- Hf₃Ge₂ [#127]: GGA-PBEsol lattice parameter along the a axis 7.101 Å, length of lattice vector c 3.650 Å, volumetric mass density 12.28 g/cm3, mean NN distance 2.687 Å, smallest interatomic separation 2.620 Å [experiment: a = 7.06, c = 3.72 Å (U3Si2 type)]
- Zr₂Ti₃N₅ [#166]: GGA-PBEsol lattice parameter along the a axis 3.077 Å, length of lattice vector c 37.67 Å
- Sb₂SeTe₂ [#160], point defect Sn_{Sb} (next to 3 Se and 3 Te), substituted fraction x = 1/14: r²SCAN+D3(BJ) lattice parameter along the a axis 4.190 Å, length of lattice vector c 30.03 Å, average distance from the dopant site to its 6 nearest neighbors 3.012 Å, change in cell volume per atom -0.498 %
- InGaNAs [#156]: GGA-PBE lattice parameter along the a axis 3.714 Å, length of lattice vector c 6.613 Å, volumetric mass density 5.750 g/cm3, mean NN distance 2.277 Å, smallest interatomic separation 2.187 Å
- hcp Ni: GGA-PBEsol lattice parameter along the a axis 2.444 Å, length of lattice vector c 4.020 Å [experiment: a = 2.5, c = 4.09 Å (α, hcp)]
- GeSiO₄ [#82], point defect Al_{Ge}, substituted fraction x = 1/5: GGA-PBE lattice parameter along the a axis 5.071 Å, length of lattice vector c 7.587 Å, average distance from the dopant site to its 4 nearest neighbors 1.753 Å, change in cell volume per atom 2.962 %
- Cd3SeTe2 [P3m1]: GGA-PBEsol lattice parameter along the a axis 4.496 Å, length of lattice vector c 22.05 Å
- Ti₂WAl₉ [#123]: GGA-PBEsol lattice parameter along the a axis 3.960 Å, length of lattice vector c 11.70 Å
- CsCd₄As₃ [#12]: GGA-PBEsol lattice parameter along the a axis 7.762 Å, lattice constant b 4.484 Å, length of lattice vector c 12.85 Å, volumetric mass density 6.121 g/cm3, mean NN distance 2.792 Å, mean nearest-neighbour (NN) distance of cesium for a coordination number of 12 3.850 Å
- NaLiBa₂H₆ [#225], point defect Cd_{Na}, substituted fraction x = 1/4: GGA-PBE lattice parameter along the a axis 8.255 Å, average distance from the dopant site to its 6 nearest neighbors 2.030 Å, change in cell volume per atom 0.238 %
- Ge3Si [Cm]: GGA-PBE lattice parameter along the a axis 14.91 Å, lattice constant b 4.007 Å, length of lattice vector c 6.946 Å
- Ga2AlAs3 [P3m1]: r²SCAN lattice parameter along the a axis 4.012 Å, length of lattice vector c 9.811 Å
- Mg2GeSiN4 [Pc], C substituting for N (site 4 of 4), 1 in 16: r²SCAN lattice parameter along the a axis 5.127 Å, lattice constant b 6.551 Å, length of lattice vector c 5.370 Å, average distance from the dopant site to its 4 nearest neighbors 1.998 Å, change in cell volume per atom 1.199 %
- NbMoSe₄ [#164]: PBE+D3(BJ) lattice parameter along the a axis 3.348 Å, length of lattice vector c 25.25 Å
- HfPdSi [Pnma]: GGA-PBEsol lattice parameter along the a axis 6.531 Å, lattice constant b 3.859 Å, length of lattice vector c 7.531 Å, volumetric mass density 10.95 g/cm3, mean NN distance 2.552 Å, smallest interatomic separation 2.469 Å [experiment: a = 6.57, b = 3.874, c = 7.565 Å (diffraction, on the paper's own axes)]
- TaC [P63mc]: GGA-PBEsol lattice parameter along the a axis 3.398 Å, length of lattice vector c 11.00 Å
- anduoite (RuAs₂): GGA-PBE lattice parameter along the a axis 5.486 Å, lattice constant b 6.241 Å, length of lattice vector c 3.009 Å, volumetric mass density 8.089 g/cm3, mean NN distance 2.464 Å, smallest interatomic separation 2.464 Å [experiment: a = 5.41, b = 6.17 Å (on the paper's own axes), density = 8.364 g/cm³ (loellingite, 298 K)]
- AuZn [#166]: GGA-PBEsol lattice parameter along the a axis 4.423 Å, length of lattice vector c 5.428 Å, volumetric mass density 14.21 g/cm3, mean NN distance 2.709 Å, mean nearest-neighbour (NN) distance of zinc for a coordination number of 8 2.710 Å
- TiTaSi₄ [#22]: r²SCAN lattice parameter along the a axis 4.783 Å, lattice constant b 8.292 Å, length of lattice vector c 8.589 Å
- ZnSnBi2 [R3m]: GGA-PBEsol lattice parameter along the a axis 4.599 Å, length of lattice vector c 22.13 Å, volumetric mass density 7.402 g/cm3, mean NN distance 2.772 Å, smallest interatomic separation 2.676 Å
- TiNbS₄ [#65]: GGA-PBEsol lattice parameter along the a axis 8.309 Å, lattice constant b 8.424 Å, length of lattice vector c 3.317 Å, volumetric mass density 3.848 g/cm3, mean NN distance 2.378 Å, smallest interatomic separation 2.351 Å
- PbTiO₃ [#25], point defect P_{O} (site 1 of 3), 1-in-18 doping, with +0.75% equibiaxial strain parallel to (100): GGA-PBEsol lattice parameter along the a axis 4.097 Å, lattice constant b 3.903 Å, length of lattice vector c 4.241 Å, average distance from the dopant site to its 2 nearest neighbors 2.423 Å, change in cell volume per atom 6.453 %
- InGaZnO₄ [#160], point defect Cd_{Ga}, substituted fraction x = 1/4: GGA-PBEsol lattice parameter along the a axis 3.363 Å, length of lattice vector c 25.85 Å, average distance from the dopant site to its 5 nearest neighbors 2.140 Å, change in cell volume per atom 2.945 %
- Si₂GeSn [#8]: GGA-PBE lattice parameter along the a axis 15.35 Å, lattice constant b 4.111 Å, length of lattice vector c 9.815 Å
- BiSbSTe₂, point defect P_{Te} (next to 2 Bi and 1 Sb) in a sheet, P doping level: 25%: GGA-PBEsol lattice parameter along the a axis 4.055 Å, lattice constant b 7.048 Å, thickness t measured between outermost atomic centres 7.072 Å, average distance from the dopant site to its 3 nearest neighbors 2.664 Å, relative change in area per atom -4.811 %
- HfZrSe₂Te₂ [#10], point defect Sb_{Te}, Sb doping level: 12.5%: PBE+D3(BJ) lattice parameter along the a axis 6.389 Å, lattice constant b 3.726 Å, length of lattice vector c 6.597 Å, average distance from the dopant site to its 3 nearest neighbors 2.899 Å, change in cell volume per atom -1.177 %
- LiTi₂O₄ [#44]: GGA-PBEsol lattice parameter along the a axis 3.798 Å, lattice constant b 4.016 Å, length of lattice vector c 8.983 Å
- KHgSb [#187]: GGA-PBE lattice parameter along the a axis 4.878 Å, length of lattice vector c 5.398 Å, volumetric mass density 5.396 g/cm3, mean NN distance 3.178 Å, mean nearest-neighbour (NN) distance of mercury for a coordination number of 3 2.816 Å
- NiAs-type TiAs, point defect Co_{Ti}, 1-in-18 doping, with -0.8% equibiaxial strain parallel to (0001): GGA-PBEsol lattice parameter along the a axis 3.583 Å, length of lattice vector c 6.057 Å, average distance from the dopant site to its 6 nearest neighbors 2.463 Å, change in cell volume per atom -0.901 %
- KLaMoO₄ [#129], point defect In_{Mo}, substituted fraction x = 1/4: GGA-PBEsol lattice parameter along the a axis 3.947 Å, length of lattice vector c 13.39 Å, average distance from the dopant site to its 6 nearest neighbors 2.227 Å, change in cell volume per atom 2.734 %
- GaSb, point defect Ge_{Sb}, Ge doping level: 12.5%: GGA-PBEsol lattice parameter along the a axis 6.050 Å, average distance from the dopant site to its 4 nearest neighbors 2.462 Å, change in cell volume per atom -2.972 %
- Nb₃MoCo₂ [#42]: GGA-PBEsol lattice parameter along the a axis 4.882 Å, lattice constant b 8.529 Å, length of lattice vector c 8.461 Å, volumetric mass density 9.286 g/cm3, mean NN distance 2.525 Å, smallest interatomic separation 2.441 Å